DFT results

When TiSi3O8 in C2/m (+1.5% biaxial strain in the (010) plane) is calculated with PBE, the cell parameter a is 8.769 angstrom, the lattice parameter b is 5.508 angstrom, the c-axis lattice parameter is 4.408 angstrom, the mass density is 4.057 g/cm³, the average nearest-neighbor distance ⟨d_NN⟩ is 1.796 angstrom and the shortest Ti nearest-neighbour distance is 1.917 angstrom.
We ran r2SCAN on Si4C in Cm, #8 (biaxially strained by -0.5% in the (0001) plane) and found that its density of states within about 0.2 eV of the Fermi energy is 0.093 states/eV per atom.
We ran PBE0 on ordered Sc0.75In0.25N in C2/m, #12 (uniaxially strained by +1.5% along [001]) and found that its computed band gap is 2.52 eV.
When CrFePtPd in Pmm2, #25 (+3.38% shear, axes [001] and [010]) is calculated with vdW-DF-cx, the net spin moment is 0.00 μB per atom.
We ran r2SCAN on K2TaNbO6 in R3m (-3% biaxial strain in the (11-20) plane) and found that its cell parameter a is 5.567 angstrom, its c-axis lattice parameter is 13.48 angstrom, its mass density is 6.018 g/cm³, its average nearest-neighbor distance ⟨d_NN⟩ is 2.074 angstrom, its shortest K nearest-neighbour distance is 2.667 angstrom and its maximum first-shell K–neighbour separation r_max is 2.893 angstrom.
We ran r2SCAN on Ti4In2NO in P-3m1, #164 and found that its V/N is 14.3 Å^3/atom.
When GaVC2 in P3m1, #156 is calculated with PBEsol, the hole effective mass m_h* harmonically averaged over directions is 0.770 m0.
We ran LDA on ordered Al0.25In0.5Ga0.25As0.5Sb0.5 in Pmm2, #25 and found that its enthalpy of formation is -0.19 eV/atom.
When Na2PbO2 in C2/c is calculated with PBE, the enthalpy of formation is -1.17 eV/atom.
We ran r2SCAN on ordered Hf0.25Zr0.5Ti0.25O2 in C222, #21 (100% unlike-species pairs, C222 ordering) and found that its V/N is 13.5 Å^3/atom.
We ran PBEsol on diindium pentatelluride in I4/m, #87 (remark: doubtful) and found that its total (electronic + ionic) dielectric constant is 24.6.
When a 2D form of HfSnS4 (with the lattice vectors of TiSnS4) is calculated with HSEsol, the CBM depth below vacuum is 6.04 eV.
We ran PBEsol on hafnia in Pca21, #29 (biaxially strained by +2.4% in the (010) plane) and found that its V/N is 11.2 Å^3/atom. As measured, unstrained HfO2 (P21/c) has a volume of 11.53 Å³/atom (diffraction).
When LaB6 in Pm-3m (on the lattice of EuB6) is calculated with PBEsol, the lowest optical phonon frequency at Γ (imaginary shown as negative) is 187.4 cm-1.
We ran PBE on lithium manganese phosphate in Pnma, #62 (biaxially strained by -1.2% in the (001) plane) (remark: doubtful) and found that its average electron effective mass is 4.91 m0.
When AgIn in C2/m, #12 is calculated with PBE, the density of states within about 0.4 eV of the Fermi energy is 0.336 states/eV per atom.
When α-CsPbI3 in Pm-3m is calculated with PBE (remark: without LO-TO splitting), the highest optical phonon frequency at Γ is 57 cm-1.
We ran PBE+D3(BJ) on TaMoS2Se2 in P3m1, #156 and found that its V/N is 19.3 Å^3/atom.
When orthorhombic zinc germanium nitride (biaxially strained by +4.5% in the (001) plane) is calculated with PBE+D3+U, the V/N is 11.9 Å^3/atom. Experimentally, unstrained ZnGeN2 (Pna21) has a volume of 11.40 Å³/atom (diffraction).
We ran r2SCAN on Ta3BiN4O4 in Cm, #8 and found that its V/N is 14.2 Å^3/atom.
We ran PBEsol on Cs2AgInCl6 double perovskite in Fm-3m (+2% uniaxial strain along [111], other dimensions held) and found that its ΔE vs. the undeformed cell is 1.370 meV per atom and its uniaxial stress σ (positive in tension) is 0.892 GPa.
We ran PBEsol on CTa2 in P-3m1 (on the lattice of CV2) and found that its computed band gap is 0.00 eV. In experiments on unstrained CTa2 (hexagonal L'3 type, P63/mmc), the band gap is 0 eV (a metal, no gap).
We ran rev-vdW-DF2 on WMo2ReTe8 in Pmm2, #25 and found that its mass density is 8.634 g/cm³, its average nearest-neighbor distance ⟨d_NN⟩ is 2.716 angstrom, its cell parameter a is 3.488 angstrom, its lattice parameter b is 14.20 angstrom, its c-axis lattice parameter is 6.144 angstrom and its average Te-site bond length (3 nearest neighbors) is 2.737 angstrom.
We ran PBEsol on NbNF in Cmmm, #65 and found that its density of states within about 0.2 eV of the Fermi energy is 0.527 states/eV per atom.
When ZrN in P63/mmc is calculated with PBE (remark: doubtful), the mean carrier speed at the Fermi energy is 4.561 10⁵ m/s.
When RuCoAl2 in I4/mmm, #139 (uniaxially strained by +1% along [100]) is calculated with PBEsol, the c-axis lattice parameter is 11.64 angstrom, the mass density is 7.190 g/cm³, the average nearest-neighbor distance ⟨d_NN⟩ is 2.510 angstrom, the shortest Co nearest-neighbour distance is 2.509 angstrom, the maximum first-shell Co–neighbour separation r_max is 2.539 angstrom and the average transverse strain is -0.240 %.
When zirconium disulfide in I41/amd, #141 is calculated with GFN1-xTB (tight binding) (remark: doubtful: it relaxed to a cell whose proportions differ from the given one's by over 8%), the relative energy vs. the P42/nmc polymorph is -16.73 meV per atom.
We ran PBE on PtPdSi2 in Pmn21, #31 and found that its V/N is 15.2 Å^3/atom.
When ordered Si0.5Ge0.5 in P63/mmc, #194 is calculated with PBE, the K_0 is 71 GPa.
We ran r2SCAN on Ca4PdO6 in R-3c (-2.4% biaxial strain in the (0001) plane) and found that its cell parameter a is 9.076 angstrom, its c-axis lattice parameter is 11.39 angstrom, its mass density is 4.447 g/cm³, its average nearest-neighbor distance ⟨d_NN⟩ is 2.152 angstrom, its shortest Pd nearest-neighbour distance is 2.013 angstrom and its maximum first-shell Pd–neighbour separation r_max is 2.013 angstrom.
When Ni2AuIn3 in Cmmm, #65 is calculated with rSCAN (remark: doubtful: it includes the strain energy of another functional's geometry), the enthalpy of formation is -0.22 eV/atom.
We ran r2SCAN on a 2D form of ordered Hf0.5Zr0.5SnSe4 (with the lattice vectors of HfZrSn2S8) and found that its computed direct gap E_g,dir is 0.894 eV.